Task: estimate the HSEsol result for monoclinic gadolinium gold oxide (GdAu3O6) in C2/c (remark: the magnetic order is undecided).
Answer: magnetic moment 0.0 Bohr magnetons per atom

Task: estimate the r²SCAN result for cubic zinc scandium nitride (ZnSc7N8) in Fm-3m.
Answer: mass per unit volume 4.54 g/cm^3, formation energy with respect to competing phases 105 meV/atom, energy of cohesion 6.05 eV per atom and electronic DOS g(EF) 0.27 per eV per atom

Q: What does r2SCAN+rVV10 give for KZnP in P63/mmc?
A: The mass per unit volume is 3.16 g/cm^3, the formation energy with respect to competing phases is -103 meV/atom and the energy of cohesion is 2.63 eV per atom.

Q: What does GGA-PBEsol give for hexagonal Tb-Mg-Cu-Al compound Tb2MgCu6Al9 in P6/mmm?
A: The rigidity modulus is 74 GPa and the E is 180 GPa.

Task: estimate the r²SCAN result for tetragonal strontium silicide (SrSi2) in P42/mmc.
Answer: mean atomic volume 23 Å³/atom
When SrSi2 (P4332) is measured, the volume is 23.26 Å³/atom (diffraction).

Q: What does r2SCAN+U give for cubic mercury nickel tungsten oxide (Hg2Ni3WO8) in P4332?
A: The E_f is -1.2 eV per atom.

Q: What does r²SCAN give for tetragonal protactinium nickel carbide (PaNiC2) in P4/nmm?
A: The mass per unit volume is 11.22 g/cm^3, the energy of cohesion is 6.90 eV per atom and the electronic DOS g(EF) is 0.236 per eV per atom.

Q: What does r²SCAN give for monoclinic MgBeGeSiN4 in Pc?
A: The ion-clamped dielectric constant is 4.51, the lowest zone-center optical phonon frequency is 196 cm⁻¹ and the maximum phonon frequency ω_max at Γ (with NAC) is 989 cm⁻¹.

Task: estimate the G0W0 from r2SCAN result for tetragonal yttrium cobalt boride (YCo2B2) in I4/mmm (start: r²SCAN).
Answer: quasiparticle residue ZF at the Fermi surface in G₀W₀ starting from r2SCAN 0.66, G0W0/r2SCAN relative band narrowing at EF 16 % and occupied band width W_occ (G0W0 starting from r²SCAN) 5.96 eV

Task: estimate the HSE result for monoclinic Rb2Si2O5 in C2/c (temperature: 300).
Answer: c-axis lattice thermal conductivity at room temperature from the Boltzmann transport equation with HSE06 0.48 W m-1 K-1

Q: What does r²SCAN give for tetragonal zinc tin antimonide (Zn3SnSb4) in I-42m?
A: The mean atomic volume is 29 Å³/atom.

Q: What does r2SCAN, with independent particles give for W3MoAl4B4 in Imm2?
A: The thin-film extinction coefficient (k) at λ = 365 nm is 2.28 and the refractive index n of the film at 365 nm is 4.04.

Task: estimate the r2SCAN with the coupling to phonons result for Sc3Rh4Al in P4/mmm (spin-orbit: if heavy).
Answer: linear specific heat coefficient γel (r2SCAN, incl. any SOC correction) 5.53 mJ/(mol K²)

Task: estimate the r2SCAN+D4 result for the (100) face of orthorhombic zirconium telluride (ZrTe3) in Cmcm.
Answer: electron work function 4.9 eV

Task: estimate the r²SCAN result for cubic strontium neodymium oxide (Sr3NdO4) in Pm-3m.
Answer: E_f -2.9 eV per atom

Task: estimate the r²SCAN result for Rb3Po4O12 in Im-3m.
Answer: K0 123 GPa

Q: What does r2SCAN, from the Fermi surface give for hexagonal sodium indium germanide (Na2In3Ge3) in P63cm?
A: The average plasma frequency is 2.93 eV.

Q: What does r²SCAN give for the (10-12) face of trigonal Al2Ti2SnGeSiO13 in P3?
A: The surface energy per unit area is 1.4 J m⁻².

Q: What does derived from AMSET without the carriers' screening of phonons (r2SCAN's bands fitted to HSE06's, with spin-orbit coupling), and from the phonons' Boltzmann equation (r2SCAN+U) give for Ni2In2O7 in Fd-3m (temperature: 300)?
A: The ZT_max (n-type, T = 900 K, κph scaled from 300 K) is 0.45.

Task: estimate the the bands' velocities (r2SCAN, with PBEsol's spin-orbit correction) result for cubic scandium tin nitride (Sc3SnN) in Pm-3m (spin-orbit: if heavy).
Answer: plasma energy ħω_p calculated with r2SCAN, including any SOC shift 3.74 eV

Q: What does r²SCAN give for CaCoB4 in Cmmm (spin-orbit: if heavy)?
A: The minimum over directions of the phonon-limited resistivity ρ at room temperature (r2SCAN, with SOC correction if any) is 15.80 μΩ·cm, the ρ_max/ρ_min over directions (r2SCAN, SOC-corrected where applicable) is 2.21, the phonon-limited resistivity at 77 K from the Ziman formula (r2SCAN, including any spin-orbit correction) is 0.84 μΩ·cm, the r2SCAN phonon-limited temperature coefficient of resistivity α at room temperature with any correction for spin-orbit coupling is 0.558 % per K, the electron transport relaxation time τtr at room temperature (Drude model, r2SCAN, incl. any SOC correction) is 42.4 fs and the plasma energy ħω_p calculated with r2SCAN, including any SOC shift is 2.17 eV.

Task: estimate the r²SCAN result for hexagonal Ti5GeN4 in P63/mmc.
Answer: rigidity modulus 147 GPa and E 366 GPa

Q: What does r²SCAN give for hexagonal ordered TiSe0.5S0.5 in P-6m2?
A: The E_f is -1.5 eV per atom.

Q: What does GGA-PBEsol give for orthorhombic strontium calcium germanide (SrCaGe3) in Pnma?
A: The magnetic moment is 0.0 Bohr magnetons per atom.

Q: What does r2SCAN+rVV10 give for rhombohedral Ir2Si3Te3 in R-3?
A: The K0 is 119 GPa.

Q: What does Boltzmann equation in PET-MAD, on a structure that the potential relaxed and DFT didn't give for rhombohedral AuSiP in R3m (temperature: 300)?
A: The mean LTC at room temperature (phonon Boltzmann equation, machine-learned force field) is 22.97 W m-1 K-1, the MLIP-BTE lattice thermal conductivity κL in the best-conducting direction at room temperature is 23.81 W m-1 K-1, the phonon thermal conductivity κph in the direction where it is lowest, from the Boltzmann equation with an ML potential at room temperature is 22.54 W m-1 K-1, the MLIP-based Boltzmann-transport lattice thermal conductivity anisotropy (highest/lowest direction) at room temperature is 1.06, the κL,avg (300 K, isotopically pure, BTE, MLIP) is 23.19 W m-1 K-1 and the mode-averaged relative phonon linewidth ⟨Γ/ω⟩ (MLFF + BTE, 300 K) is 3.90 %.

Task: estimate the r²SCAN result for orthorhombic barium tantalum niobium oxide (BaTa3Nb5O14) in Pmc21.
Answer: rigidity modulus 120 GPa and E 299 GPa

Q: What does HSE give for rhombohedral bismuth copper telluride (BiCuTe2) in R3m?
A: The E_f is -0.2 eV per atom.
Experiment gives BiCuTe2 (phase not stated) a formation enthalpy of -61.3 kJ/mol, or -0.159 eV/atom (298 K, EMF).

Task: estimate the HSE06+D3 result for tetragonal silver mercury gallium selenide (AgHg2GaSe4) in I-42m.
Answer: calculated Eg 0.7 eV

Q: What does r²SCAN give for hexagonal lanthanum ruthenium boride (LaRu3B2) in P6/mmm?
A: The rigidity modulus is 103 GPa and the E is 267 GPa.

Q: What does HSE give for tetragonal Ag3PSe4 in I-42m?
A: The magnetic moment is 0.0 Bohr magnetons per atom.

Task: estimate the r²SCAN result for rhombohedral As3Se2 in R-3m.
Answer: clean-limit London penetration depth (r2SCAN, with any spin-orbit correction) 79 nm, clean-limit coherence length (r2SCAN, with any SOC correction) 616 nm, λ⟨ω²⟩ (r2SCAN, with any SOC correction) 87 meV² and logarithmic average phonon frequency ω_log in r2SCAN, including any spin-orbit correction 9.2 meV